Computed values

We ran PET-OMat-S (machine-learned potential) on NbTiN2 (space group P-6m2, #187) and found that its elastic constant C44 is 154.6 GPa, its Poisson's ratio (Voigt–Reuss–Hill average) is 0.228, its polycrystalline P-wave velocity is 8.905 km/s, its polycrystalline transverse sound velocity is 5.285 km/s and its Debye temperature ΘD from the average sound velocity is 795.9 K.
We ran DFT (PBE) on w-indium mononitride (remark: doubtful) and found that its Hill-averaged shear modulus GH is 52.25 GPa, its E_Hill is 137.2 GPa, its elastic constant C11 is 198.8 GPa, its elastic constant C12 is 95.01 GPa, its elastic constant C13 is 76.38 GPa and its elastic constant C33 is 207.9 GPa. As measured, it has a C12 of 104 GPa (298 K). As measured, InN (P63mc) has a C11 of 225 GPa (film, grazing-incidence inelastic x-ray scattering), a C13 of 108 GPa (film, grazing-incidence inelastic x-ray scattering) and a C33 of 265 GPa (film, grazing-incidence inelastic x-ray scattering).
We ran DFT (PBEsol) on ordered GaSb0.5As0.5 (space group P3m1, #156) (P3m1-ordered, unlike-pair fraction 12%) and found that its ΔE relative to the P3m1 ordered structure (25% unlike pairs) is -1.128 meV/atom.
We ran DFT (PBEsol) on chromium orthoniobate (space group Pmn21, #31) and found that its a-axis lattice constant is 3.033 Å, its b-axis lattice constant is 9.786 Å, its c-axis lattice parameter is 4.678 Å, its calculated density is 4.997 g cm⁻³ and its mean NN distance is 1.913 Å.
We ran PET-OMAD-S+D3(BJ) (machine-learned potential) on Al4P3As (space group Amm2) and found that its Debye temperature ΘD from the average sound velocity is 460.5 K.
We ran DFT (r2SCAN) on ilmenite-type zinc metagermanate (space group R-3, #148) and found that its E − E(R3c) is -63.56 meV/atom.
When ordered CGe0.5Si0.5 (space group C2/m, #12) is calculated with DFT (PBEsol), the computed bandgap is 0.00 eV.
When palladium monosulfide (space group P63mc, #186) is calculated with MACE-MPA-0 (machine-learned potential) (remark: doubtful: it relaxed to a cell whose proportions differ from the given one's by over 8%), the Hill-averaged shear modulus GH is 5.61 GPa, the E_Hill is 16.46 GPa, the E − E(P42/m) is 271.8 meV/atom, the Poisson's ratio (Voigt–Reuss–Hill average) is 0.467, the polycrystalline P-wave velocity is 4.019 km/s and the polycrystalline transverse sound velocity is 1.006 km/s.
When MgZnO2 (space group P3m1) (-1.5% uniaxial strain along [0001]) is calculated with vdW-DF-C09, the volume per atom is 11.9 Å3/atom.
When GaAlNSb (space group Pmm2) is calculated with DFT (PBE), the computed bandgap is 0.00 eV.
When ordered Ba0.5Sr0.5HfO3 (space group P4/mmm, #123) (ε_biax = +0.75% in the (001) plane) is calculated with DFT (PBEsol), the a-axis lattice constant is 4.152 Å, the c-axis lattice parameter is 8.214 Å, the calculated density is 7.951 g cm⁻³, the mean NN distance is 2.230 Å, the minimum first-shell coordination distance d_min of Ba is 2.936 Å and the longest Ba–X distance (X = first-shell neighbor) is 2.952 Å.
When ordered LiTa0.5Nb0.5O3 (space group P4/mmm, #123) is calculated with r2SCAN+rVV10, the computed bandgap is 1.93 eV.
When ScInN2 (space group P4/mmm) (-3% uniaxial strain along [110]) is calculated with DFT (PBEsol), the computed bandgap is 0.66 eV.
When tetragonal hafnium(IV) oxide (+1.5% strain applied along the [001] axis) is calculated with GW (G0W0 from PBE), the computed bandgap is 6.34 eV. In the lab, unstrained HfO2 (phase not stated) shows a band gap of 5.68 eV (approximate value).
When Sr2NbAgO6 (space group Fm-3m, #225) (keeping the Sr2NbCuO6 lattice) is calculated with DFT (PBE), the mean NN distance is 2.117 Å and the mean bond length between the Ag site and its 6 nearest neighbours is 2.048 Å.
We ran DFT (PBEsol) on NbCo2 (space group P-3m1) and found that its electronic DOS g(EF) is 1.113 states/eV per atom, its average band velocity magnitude at EF is 3.048 10⁵ m/s, its spin polarisation of the electronic states near the Fermi level is -48.87 % and its maximum spin magnetic moment on a single atom is 1.469 μB.
We ran HSE06@PBE on ordered In0.625Al0.375N (space group P1, #1) and found that its computed minimum direct band gap is 1.840 eV.
When CaPbO2 (space group Pmma, #51) is calculated with MACE-MPA-0 (machine-learned potential), the formation energy is -2.04 eV atom⁻¹.
When GaYO3 (space group R-3c, #167) (keeping the GaInO3 lattice) is calculated with DFT (PBE), the mean NN distance is 2.020 Å and the mean bond length between the Y site and its 3 nearest neighbours is 2.194 Å.
When a sheet of hafnium nitride bromide is calculated with DFT (PBE), the valence band maximum below the vacuum level is 6.27 eV.
We ran TPSS on CoRu (space group Pm-3m, #221) and found that its average DOS within approximately ±0.2 eV of the Fermi level is 1.533 states/eV per atom, its average band velocity magnitude at EF is 3.564 10⁵ m/s, its spin polarisation of the electronic states near the Fermi level is -34.62 % and its maximum spin magnetic moment on a single atom is 1.465 μB.
When Ti3PdSi4 (space group Pmmm, #47) (16 GPa) is calculated with DFT (PBE), the average DOS within approximately ±0.2 eV of the Fermi level is 0.593 states/eV per atom.
When MgO (space group F-43m) is calculated with hybrid DFT (HSE06), the computed minimum direct band gap is 5.236 eV. In the lab, MgO (rock-salt, Fm-3m) shows a band gap of 7.8 eV (approximate).
We ran r2SCAN+rVV10 on rhenium nitride tetrachloride (space group I4, #79) (+0.8% strain applied along the [001] axis) and found that its energy difference ΔE with respect to the unstrained lattice is 0.201 meV/atom and its σ_uniaxial (tensile > 0) is 0.430 GPa.